Simulation summary

PBE+D3(BJ) gives tetragonal LiBiO2 (P4mm) ((100)-plane biaxial strain: +4.5%, cell clamped out of plane) a theoretical energy band gap of 1.41 eV. In experiments on Si (Fd-3m), the smallest direct gap is 3.5 eV (298 K, at zone centre). HSE06 hybrid DFT predicts that hexagonal diamond elemental silicon has a theoretical Eg (direct) of 1.743 eV. DFT (PBE) gives Ruddlesden-Popper Sr3Fe2O6 ((110) plane strained biaxially by -2.4%) an out-of-plane strain ε⊥ for the (110) orientation of 1.227 %. r2SCAN meta-GGA gives rhombohedral ordered In0.8Al0.2As (R3m) a lattice constant a of 4.258 Å, a cell length c of 52.18 Å, a ρ_calc of 5.233 g/cm3, a mean distance to the closest neighbouring atom of 2.583 Å, a smallest first-neighbour distance of arsenic of 2.450 Å and a maximum distance from As to its first-shell neighbors of 2.657 Å. DFT (PBE) predicts that monoclinic Ag2Cu3NiSn2 (Pm) has a heat of formation of 0.05 eV per atom. When GaP (wurtzite, P63mc) is measured, the band gap is 2.13 eV (nanostructure, 4 K). GLLB-SC predicts that wurtzite GaP (P63mc) (+1% biaxial strain in the (0001) plane) has a theoretical Eg (direct) of 1.928 eV. DFT (PBEsol) gives monoclinic ordered PdNiSi0.5Ge1.5 (Pm) ((001)-plane biaxial strain: +2%, cell clamped out of plane) a mean distance to the closest neighbouring atom of 2.396 Å, a smallest first-neighbour distance of palladium of 2.388 Å and a maximum distance from Pd to its first-shell neighbors of 2.941 Å. PBE+U gives monoclinic Rb2K2Ni2O5 (P2_1/c) a lattice constant a of 6.781 Å, a length of lattice vector b of 6.002 Å, a cell length c of 9.967 Å and a lattice angle β of the conventional cell of 99.80 deg.